{"formula": "SrRuCuSi2", "sg": "I-4m2, no. 119", "xc": "AM05", "atomic volume [Å³ per atom]": 17}
{"formula": "perovskite bismuth indate", "sg": "Pna2_1, no. 33", "case": "biaxially strained by +1.5% in the (010) plane", "xc": "HSE06", "atomic volume [Å³ per atom]": 14, "experiment": "unstrained BiInO3 (Pna21): volume 13.99 Å³/atom (diffraction)"}
{"formula": "zinc-blende cadmium monosulfide", "sg": "F-43m, no. 216", "case": "+1% strain applied along the [001] axis", "xc": "PET-OMAD-S (machine-learned potential)", "atomic volume [Å³ per atom]": 25, "experiment": "unstrained CdS (F-43m): volume 24.81 Å³/atom (diffraction)"}
{"formula": "AgZn2GaTe4", "sg": "I-42m, no. 121", "xc": "PET-OMat-S (machine-learned potential)", "atomic volume [Å³ per atom]": 31}
{"formula": "BaV2As2O11", "sg": "R-3m, no. 166", "xc": "GGA-PBEsol", "atomic volume [Å³ per atom]": 14}
{"formula": "monoclinic indium(II) selenide", "xc": "LDA", "atomic volume [Å³ per atom]": 24}
{"formula": "TiCoAl", "sg": "I4mm, no. 107", "case": "-1% strain applied along the [001] axis", "xc": "r²SCAN", "atomic volume [Å³ per atom]": 13}
{"formula": "AgCu6In", "sg": "P-6m2, no. 187", "xc": "optB86b-vdW", "atomic volume [Å³ per atom]": 14}
{"formula": "CaCo2Si2N", "sg": "I4/mmm, no. 139", "xc": "HSE06", "atomic volume [Å³ per atom]": 13}
{"formula": "Pb4Cd2S3Se3", "sg": "C2/m, no. 12", "xc": "PET-OMat-S (machine-learned potential)", "atomic volume [Å³ per atom]": 26}
{"formula": "Cd3SeTe2", "sg": "P3m1, no. 156", "xc": "GGA-PBEsol", "atomic volume [Å³ per atom]": 32}
{"formula": "InGaSeS", "sg": "Pm, no. 6", "xc": "HSE06", "remark": "doubtful: the cell may not be fully relaxed", "atomic volume [Å³ per atom]": 30}
{"formula": "Mg2Cd3S5", "sg": "Imm2", "xc": "PET-OMAD-S+D3(BJ) (machine-learned potential)", "atomic volume [Å³ per atom]": 23}
{"formula": "Ti2NbBi", "sg": "P4/mmm, no. 123", "xc": "HSE12s", "atomic volume [Å³ per atom]": 19}
{"formula": "Y3Cd2Ag", "sg": "P4/mmm, no. 123", "xc": "MS-PBEl", "atomic volume [Å³ per atom]": 26}
{"formula": "zinc-blende ZnTe", "xc": "r2SCAN+D3(BJ)-ATM", "atomic volume [Å³ per atom]": 28, "experiment": "volume 28.22 Å³/atom (diffraction)"}
{"formula": "Bi2O2S", "sg": "Pnnm", "xc": "HSE06", "atomic volume [Å³ per atom]": 18}
{"formula": "dibarium stannate (Ba2SnO4)", "sg": "P2_1/m, no. 11", "xc": "GGA-PBEsol", "atomic volume [Å³ per atom]": 20, "experiment": "Ba2SnO4 (I4/mmm): volume 16.17 Å³/atom (diffraction)"}
{"formula": "Ni4Bi3PTe4", "sg": "P3m1", "xc": "r2SCAN+rVV10", "atomic volume [Å³ per atom]": 23}
{"formula": "Au4AgSn3", "sg": "Pmm2, no. 25", "case": "+2% strain applied along the [001] axis", "xc": "GGA-PBEsol", "atomic volume [Å³ per atom]": 22}
{"formula": "LaCuSnS3", "sg": "P2_1/m, no. 11", "case": "biaxially strained by -1% in the (001) plane", "xc": "r²SCAN", "remark": "doubtful: it relaxed to a cell whose proportions differ from the given one's by over 8%", "atomic volume [Å³ per atom]": 25}
{"formula": "B3AlSb3As", "sg": "Amm2, no. 38", "case": "at 1.5 GPa", "xc": "OFR2", "atomic volume [Å³ per atom]": 19}
{"formula": "Pb4SSe2Te", "sg": "P4/mmm, no. 123", "case": "biaxially strained by -0.5% in the (001) plane", "xc": "GFN1-xTB (tight binding)", "atomic volume [Å³ per atom]": 26}
{"formula": "WTa2Pt", "sg": "P4/mmm, no. 123", "xc": "r²SCAN", "atomic volume [Å³ per atom]": 17}